SnCd2Se2Te (P3m1), at 4.5 GPa | DFT (LDA) | volume: 23.2 Å³/atom
ordered Zr$_{0.2}$Ti$_{0.8}$N (I4/m), uniaxial [100] strain of -1.2% | GFN1-xTB (tight binding) | volume: 9.3 Å³/atom
lutetium orthotantalate (Cmmm) | DFT (r2SCAN) | volume: 12.9 Å³/atom; vs experiment: LuTaO4 (P2/c): volume 11.92 Å³/atom (diffraction)
KScTi$_{2}$O$_{6}$ (Fm$\bar{3}$m) | MACE-MPA-0 (machine-learned potential) | volume: 11.5 Å³/atom
orthorhombic perovskite scandium orthoaluminate, uniaxial [001] strain of +1.5% | DFT-PBEsol | volume: 9.3 Å³/atom; vs experiment: unstrained ScAlO3 (Pnma): volume 9.30 Å³/atom (293 K, diffraction)
A15 Cr$_{3}$Pt, Pm-3n symmetry before relaxation | PET-OMat-S (machine-learned potential) | volume: 13.5 Å³/atom; vs experiment: volume 13.08 Å³/atom (diffraction)
LiInSeTe (P3m1) | DFT-PBE | volume: 24.9 Å³/atom
YTiAl2O6 (R3) | MACE-MPA-0 (machine-learned potential) | volume: 10.4 Å³/atom
ordered Al$_{0.5}$Ga$_{0.5}$P (F$\bar{4}$3m) | DFT-PBE | volume: 20.9 Å³/atom
ordered Sn$_{0.5}$Si$_{0.5}$O$_{2}$ (P2$_{1}$) | DFT-PBEsol | volume: 18.0 Å³/atom
Ge$_{2}$SiC (P3m1) | GFN1-xTB (tight binding) | volume: 18.2 Å³/atom
Hf$_{3}$S$_{4}$Se$_{2}$ (P$\bar{3}$m1), P$\bar{3}$m1 ordered phase, 17% dissimilar pairs | PET-MAD-S 1.6+D3(BJ) (machine-learned potential) | volume: 23.2 Å³/atom
WMo$_{3}$S$_{7}$Se (P3m1), (0001) biaxial strain, ε = +1% | GFN1-xTB (tight binding) (remark: doubtful: it relaxed to a cell whose proportions differ from the given one's by over 8%) | volume: 18.1 Å³/atom
NaAgB2C2 (P-3m1) | PET-OMat-S (machine-learned potential) | volume: 9.9 Å³/atom
wurtzite indium monoarsenide | PET-OMAD-S (machine-learned potential) | volume: 28.3 Å³/atom; vs experiment: InAs (F-43m): volume 27.79 Å³/atom (diffraction)
MgZn$_{5}$Se$_{6}$ (P3m1) | DFT (LDA) | volume: 22.3 Å³/atom
LuOs$_{3}$B$_{2}$ (P6/mmm), (10$\bar{1}$0) biaxial strain, ε = +0.8% | DFT-PBE | volume: 13.3 Å³/atom; vs experiment: unstrained LuOs3B2 (P6/mmm): volume 13.16 Å³/atom (diffraction)
SnMoS$_{4}$ (Imma), under 1.5 GPa pressure | DFT-PBEsol | volume: 20.9 Å³/atom
Li$_{2}$Zn$_{2}$PAs (R3m), (0001) biaxial strain, ε = +1.2% | DFT-PBE | volume: 17.1 Å³/atom
TaCoW2 (F-43m) | DFT-PBEsol (remark: not the ground state) | volume: 15.0 Å³/atom
39R-carborundum | Tersoff (force field) | volume: 10.1 Å³/atom; vs experiment: SiC (P3m1): volume 10.35 Å³/atom (diffraction)
Ta6CN2 (C2/m), -1.2% biaxial strain in the (001) plane | DFT-PBEsol | volume: 13.2 Å³/atom
Ta$_{3}$Al$_{5}$ (P4/mmm) | DFT-PBE | volume: 16.4 Å³/atom
hexagonal dieuropium trioxide | DFT-PBEsol | volume: 14.0 Å³/atom; vs experiment: Eu2O3 (Ia-3): volume 16.05 Å³/atom (diffraction)
platinous sulfide (P4$_{2}$/m) | DFT-PBE | volume: 17.5 Å³/atom; vs experiment: PtS (P42/mmc): volume 18.36 Å³/atom (diffraction)
Sn3SSeTe (Cm, No. 8) | PET-OMAD-S (machine-learned potential) | volume: 27.5 Å³/atom
Zn$_{8}$Se$_{2}$Te$_{3}$S$_{3}$ (Pm) | Stillinger-Weber (force field) | volume: 23.9 Å³/atom
NaLaHf$_{2}$O$_{6}$ (Fm$\bar{3}$m) | SevenNet-l3i5 (machine-learned potential) | volume: 13.9 Å³/atom
Fe$_{2}$Co$_{3}$Pd$_{3}$ (P4mm) | DFT-PBEsol | volume: 12.4 Å³/atom
NaGaSeTe (P4mm) | MACE-MPA-0 (machine-learned potential) | volume: 24.2 Å³/atom
dilithium oxide (Fm$\bar{3}$m), under 6 GPa pressure | DFT (r2SCAN) | volume: 7.5 Å³/atom; vs experiment: Li2O (Fm-3m) at ambient pressure: volume 8.18 Å³/atom (diffraction)
coesite (silicon(IV) oxide) (C2/c) | non-SCC DFTB (tight binding) | volume: 11.0 Å³/atom; vs experiment: volume 11.39 Å³/atom (diffraction)